DFT results

formula	space group	case	functional	result	observed
hexagonal Na$_{2}$Be$_{3}$S$_{4}$	P-6m2, No. 187	biaxial ε$_{∥}$ = +1.2%, (0001) plane	HSE06@PBE	computed smallest direct gap 3.507 eV	-
rhombohedral ScGaN$_{2}$	R-3m, No. 166	-	DFT (PBE)	static permittivity 53.0	-
rock-salt sodium iodide	-	-	DFT-LDA	hole mass (harmonic mean over directions) 0.664 m_e	-
PbGeO3	R3c	-	SevenNet-l3i5 (machine-learned potential)	bulk modulus 133 GPa	PbGeO3 (Pm-3m): bulk modulus 196 GPa (powder, Birch-Murnaghan fit to diamond-anvil-cell P-V data)